DFT results

| compound | symmetry | case | theory | atomic volume [Å³ per atom] | experiment |
|---|---|---|---|---|---|
| Fe₂Co₃Ag₃ | #99 | -0.75% uniaxial strain parallel to [001] | LDA | 12.6 | - |
| AsAlO₃ | #160 | at p = 3 GPa | PBEsol+D3(BJ) | 10.6 | - |
| pyrophanite (MnTiO3) | R-3 | -3% biaxial strain in the (0001) plane | PBEsol | 10.2 | unstrained MnTiO3 (R-3): volume 10.89 Å³/atom (diffraction) |
| BaSr2Cl6 | P-6 | -3% biaxial strain in the (0001) plane | PBEsol | 24.9 | - |
| cubic perovskite BaTiO₃ | - | ε_biax = +2.4% in the (001) plane | PBEsol | 13.0 | unstrained BaTiO3 (Pm-3m): volume 12.86 Å³/atom (diffraction) |
| VRuSi | #216 | - | r2SCAN | 15.4 | - |
| MoSSe | #156 | - | PBE+D3(BJ) | 18.4 | - |
| SiC | #194 | - | PBE | 8.4 | SiC (R3m): volume 10.36 Å³/atom (diffraction) |
| InAl₂As₂Sb | #156 | - | vdW-DF-cx | 27.4 | - |
| ZrSnSe₄ | #65 | at p = 3 GPa | PET-OMAD-S (machine-learned potential) | 25.3 | - |
| K₂ScBO₄ | #216 | - | r2SCAN | 15.1 | - |
| LiAlNb₂O₆ | #25 | at p = 6 GPa | r2SCAN | 11.0 | - |